First-principles data

With N12-SX, we obtain for sodium tantalum fluoride (NaTaF6) (Fm-3m) a theoretical lowest direct bandgap of 8.821 eV. When GeO2 (rutile, P42/mnm) is measured, the band gap is 4.68 eV. Calculations on GeO2 (I41/amd) with HSE06 yield a theoretical lowest direct bandgap of 5.215 eV. As measured, ZnGeP2 (I-42d) has a smallest direct gap of 2.34 eV (chalcopyrite, 298 K, at Gamma). Calculations on chalcopyrite ZnGeP2 with LDA (VWN) yield a theoretical lowest direct bandgap of 1.227 eV. With HSE06, we obtain for strontium lead sulfide (Sr3PbS4) (P4/mmm) a theoretical lowest direct bandgap of 1.969 eV and a harmonic average of the effective mass of holes over crystal directions of 0.244 mₑ. In the lab, SiO2 (P42/mnm) shows an optical gap of 8.75 eV (single crystal, 290 K, optical absorption threshold). With B1WC, we obtain for SiO2 (P6322) a theoretical lowest direct bandgap of 7.351 eV. Calculations on Ga6AlAsSb6 (Imm2) (+1% uniaxial strain along [100], other dimensions held) with HSE06 yield a theoretical lowest direct bandgap of 0.868 eV, an energy difference ΔE with respect to the unstrained lattice of 0.957 meV atom⁻¹ and a uniaxial stress (+ tensile, − compressive) of 1.082 GPa. Experiment gives GaSe (P63/mmc) at ambient pressure a smallest direct gap of 1.97 eV (powder, diffuse reflectance). With rev-vdW-DF2, we obtain for β-GaSe (at 0.5 GPa) a theoretical lowest direct bandgap of 0.702 eV. With HSE06, we obtain for Ba6Se3TeS2 (C2/m) (-3% biaxial strain in the (001) plane, other dimensions held) a theoretical lowest direct bandgap of 2.492 eV.